| Compound | Symmetry | Theory | B0 [GPa] | lab value |
|---|---|---|---|---|
| potassium lead chloride (K3Pb2Cl8) | #2 | r2SCAN+rVV10 | 9 | - |
| VNiRuRh | Pmmm | r2SCAN | 273 | - |
| zinc blende BP | #216 | r2SCAN | 169 | bulk modulus 173 GPa (zinc blende, elastic measurements) |
| Sr3RuO6 | P1 | r2SCAN | 102 | - |
| O4STe | #9 | r2SCAN | 25 | - |
| BaSr2CaCu | P4/mmm | r2SCAN | 17 | - |
| F6SiSr | #225 | r2SCAN | 58 | - |
| RhZn8 intermetallic | #139 | r2SCAN | 116 | - |